PBE0+SOC gives NbIrPb (space group #216) a computed smallest direct gap of 2.475 eV, a G_VRH of 66.90 GPa, an E_Hill of 178.9 GPa, a second-order elastic constant C11 of 272.5 GPa, a second-order elastic constant C12 of 137.8 GPa and a second-order elastic constant C44 of 66.61 GPa.

DFT (PBEsol) predicts that Sn2PbSi (space group C2) (remark: without LO-TO splitting) has an ω_max(Γ) of 398 cm^-1.

rVV10 gives Zr2Ti2GeSi (space group P4mm) (-1% biaxial strain in the (001) plane) a near-Fermi-level density of states (DOS, window half-width ≈ 0.2 eV) of 0.881 states/eV per atom, a strain energy per atom of 3.078 meV per atom and a half-trace of the in-plane stress tensor (compression negative) of -2.629 GPa.

HSE06+D3 predicts that Al2SeSI2 (space group #2) has a density ρ of 3.498 g cm⁻³, an average nearest-neighbor distance ⟨dNN⟩ of 2.384 angstrom, a lattice constant a of 7.772 angstrom, a cell parameter along the b axis of 7.696 angstrom, a cell parameter along the c axis of 8.150 angstrom and an avg. 1NN shell distance (I site) of 2.465 angstrom.

AK13 predicts that Cs4ZnSb2 (space group #166) has a computed band-gap energy of 2.7 eV.

AM05 gives KB3S5 (space group #1) a formation enthalpy of -0.7 eV per atom.

AM05 gives V5Mo3 (space group #65) a computed band-gap energy of 0.0 eV.

hybrid DFT (HSE06) predicts that WCuSe2 (space group #186) has an average volume per atom of 18 Å^3/atom.

rVV10 gives PdTeSe (space group #14) (-0.8% uniaxial strain along [010]) a softest optical mode frequency at q = 0 (negative if unstable) of 48.16 cm^-1.

LDA+SOC predicts that Zr3Ni (space group P4/mmm) has a computed band-gap energy of 0.0 eV.

DD-r2SCANH gives hexagonal InGaO3 (-1.5% uniaxial strain along [11-20]) a computed smallest direct gap of 4.633 eV. In experiments on unstrained InGaO3 (β-Ga2O3 type, C2/m), the band gap is 3.3 eV (approximate).

DFT (PBEsol) gives MgCdPb2Sb4 (space group #82) (remark: without LO-TO splitting) an ω_max(Γ) of 253 cm^-1.

mBEEF gives Ti4BN3 (space group #221) (on the lattice of Hf4BN3) a near-Fermi-level density of states (DOS, window half-width ≈ 0.2 eV) of 0.431 states/eV per atom.

PET-MAD-S 1.6 (machine-learned potential) gives V3ZnC2 (space group #194) an average volume per atom of 11 Å^3/atom.

DFT (r2SCAN) predicts that LuScIn4S8 (space group #12) (-2% biaxial strain in the (010) plane) has a near-Fermi-level density of states (DOS, window half-width ≈ 0.4 eV) of 0.383 states/eV per atom, a strain energy per atom of 4.399 meV per atom and a half-trace of the in-plane stress tensor (compression negative) of -1.417 GPa.

SevenNet-0+D3(BJ) (machine-learned potential) predicts that TaAs (tantalum arsenide) (space group #109) (+1% uniaxial strain along [001]) (remark: without LO-TO splitting) has an ω_max(Γ) of 227 cm^-1. Experimentally, unstrained TaAs (non-centrosymmetric body-centred tetragonal, I41md) has a highest zone-centre phonon of 260.9 cm⁻¹ (single crystal, 300 K, polarized Raman scattering).

DFT (r2SCAN) gives Zn2SSe (space group #156) (+0.5% biaxial strain in the (0001) plane) a strain energy per atom of 0.440 meV per atom and a half-trace of the in-plane stress tensor (compression negative) of 0.733 GPa.

DFT (LDA) predicts that HfPtZnCu (space group I-4m2) has a near-Fermi-level density of states (DOS, window half-width ≈ 0.2 eV) of 0.467 states/eV per atom and an avg. Fermi velocity vF of 4.528 10⁵ m/s.

DFT (r2SCAN) gives MgSn3S2Se2 (space group #166) a near-Fermi-level density of states (DOS, window half-width ≈ 0.2 eV) of 0.033 states/eV per atom.

r2SCAN+D3(BJ) gives HfTeSe4 (space group #12) a lattice constant a of 13.99 angstrom, a cell parameter along the b axis of 3.831 angstrom, a cell parameter along the c axis of 6.793 angstrom, a density ρ of 6.452 g cm⁻³, an average nearest-neighbor distance ⟨dNN⟩ of 2.701 angstrom and an average distance between Se and its 3 nearest neighbours of 2.734 angstrom.

DFT (PBEsol) predicts that Zr3InN (space group Pmmm) has a longitudinal acoustic velocity (polycrystalline average) of 5.172 km s⁻¹, a transverse acoustic velocity vT in polycrystalline form of 2.674 km s⁻¹ and a Debye temperature derived from elastic moduli of 338.9 K.

OFR2 gives CuS (copper(II) sulfide) (space group #216) a computed band-gap energy of 0.0 eV.

DFT (PBEsol) predicts that Li5NBr2 (space group Immm) (at 4 GPa) (remark: without LO-TO splitting) has an ω_max(Γ) of 736 cm^-1.

DFT (r2SCAN) gives Rh6ZnGaSn4 (space group #191) (on the lattice of Co6ZnGaSn4) a near-Fermi-level density of states (DOS, window half-width ≈ 0.4 eV) of 0.600 states/eV per atom.